Simulation summary

With PBE+D3(BJ), we obtain for KTlOSe (Pmm2, #25) a theoretical VBM–CBM gap of 0.00 eV.
With optB88-vdW, we obtain for a sheet of MoTe2 (two layers, turned 180°, Te over a hollow) a theoretical VBM–CBM gap of 1.07 eV.
Calculations on a two-dimensional crystal of ScSbTe3 (two monolayers stacked with a 180° twist, tellurium above deeper-lying tellurium) with PBE+D3(BJ) (remark: doubtful: the gap is so narrow that the bands may be crossed or inverted) yield a theoretical VBM–CBM gap of 0.03 eV.
With r²SCAN, we obtain for 1T-nickel ditelluride (P-3m1, #164) a theoretical VBM–CBM gap of 0.00 eV. Measurements on it find a band gap of 0 eV (a metal, no gap).
Calculations on strontium magnesium tetrafluoride (P4/mmm, #123) with PBEsol yield a theoretical VBM–CBM gap of 5.74 eV.
Calculations on Sc2AlInN4 (Pmma, #51) (2/2 superlattice) with PBEsol yield a theoretical VBM–CBM gap of 1.29 eV.
With rev-vdW-DF2, we obtain for arsenic sulfoiodide (Pnma, #62) a theoretical VBM–CBM gap of 1.22 eV.
With AM05, we obtain for BaLaAl2Si2 (P6mm) (1 + 1 superlattice) a theoretical VBM–CBM gap of 0.00 eV.
With LDA, we obtain for anatase hafnium dioxide a theoretical VBM–CBM gap of 4.34 eV. In the lab, HfO2 (phase not stated) shows a band gap of 5.5 eV (bulk).
With r2SCAN+rVV10, we obtain for WMoS4 (P-6m2, #187) a theoretical VBM–CBM gap of 0.99 eV. Experiment gives WMoS4 (alloy, P63/mmc) a band gap of 1.4 eV (photoluminescence at ambient conditions).
Calculations on a two-dimensional crystal of molybdenum(IV) selenide (two monolayers in the same orientation, selenium above selenium) with LDA yield a theoretical VBM–CBM gap of 1.42 eV.
With HSE06, we obtain for a two-dimensional crystal of GeBiSbTe4 (two monolayers stacked with a 180° twist, tellurium above deeper-lying tellurium) a theoretical VBM–CBM gap of 0.18 eV.
Calculations on NiFe2Co (P-6m2, #187) with PBE yield a theoretical VBM–CBM gap of 0.00 eV.
With optB86b-vdW, we obtain for a two-dimensional crystal of WSeTe (bilayer, 180° twist, Se above a hollow site) a theoretical VBM–CBM gap of 0.90 eV.
With PBE, we obtain for HfMgZn4 (F-43m) (1 + 1 superlattice) a theoretical VBM–CBM gap of 0.00 eV.
Calculations on Al2InGaP2As2 (R3m) (1 + 1 superlattice) with GW (G0W0 from PBEsol) (remark: doubtful: differences from other cells or methods may come from unequal k-meshes, smearings or other settings) yield a theoretical VBM–CBM gap of 1.61 eV.